Experimentally, undoped HfO2 (P21/c) has a band gap of 5.9 eV. O-site N (4-fold site) in baddeleyite-type HfO2 (6.25% N doping) was studied in HSE06@PBE, where its theoretical widest gap near the Fermi level equals 3.399 eV, its theoretical gap between filled and empty levels equals 1.873 eV, its net spin moment of the cell equals 1 μB and its largest spin moment on one atom equals 0.227 μB.
Within DFT (LDA), a neutral Ta-on-Mo antisite in TaMoTe4 in P-6m2 (24-atom cell, from the pure elements) (remark: doubtful: it includes the strain energy of another functional's geometry) is found to have a formation energy of -0.29 eV.
As measured, Li (bcc, Im-3m) has a vacancy formation energy of 0.48 eV. Within DFT-PBEsol, a neutral single vacancy in Li in #229 (relative to the pure elements, supercell of 54 atoms) is found to have a formation energy of 0.57 eV.
In the lab, Mg0.5Zn0.5O (alloy, P63mc) shows a band gap of 4.5 eV (film). Within DFT-PBEsol, ordered Mg0.5Zn0.5O(010) in #26 (16.8 Å slab) is found to have a theoretical band gap of 1.65 eV.
Neutral O in an interstitial position in ordered MgS0.5Se0.5 in #160 (relative to the pure elements, supercell of 32 atoms) was studied in DFT (LDA) (remark: doubtful: it includes the strain energy of another functional's geometry), where its formation energy equals -1.31 eV.
Within DFT-PBEsol, Sb-site Pb (4-fold site) in LaPd2Sb2 in #129 (25% Pb doping) is found to have a density of states within about 0.4 eV of the Fermi level of 0.453 states/eV per atom.
Within PBE+rVV10L, a neutral Ti vacancy in rock-salt TiN in #225 (32-atom supercell) (remark: doubtful: the k-mesh, or the interpolation on it, may be too coarse) is found to have a density of states within about 0.4 eV of the Fermi level of 0.400 states/eV per atom.
Within DFT-PBE, YAlO3(11-20) in #167 (10.5 Å slab) is found to have an ionization potential of 6.68 eV.
A (0001) film of Ce2O3 (about 12 Å thick) was studied in DFT-PBEsol, where its lattice constant a equals 3.789 Å, its mean distance to the nearest neighbour equals 2.356 Å and its height between the outermost atoms equals 10.17 Å.
Within DFT-PBE, cubic AlSb(110) (6.5 Å slab) (remark: doubtful: it includes the strain energy of another functional's geometry) is found to have a surface energy of 0.61 J/m2.
Within MACE-MPA-0 (machine-learned potential), rock-salt InN(110) in #225 (21.4 Å slab) is found to have a surface energy of 1.39 J/m2.
A neutral Sb vacancy (next to 1 Al and 3 In) in ordered In0.5Al0.5Sb in #156 (relative to the pure elements, supercell of 36 atoms) was studied in DFT-PBEsol (remark: doubtful), where its formation energy equals 1.84 eV.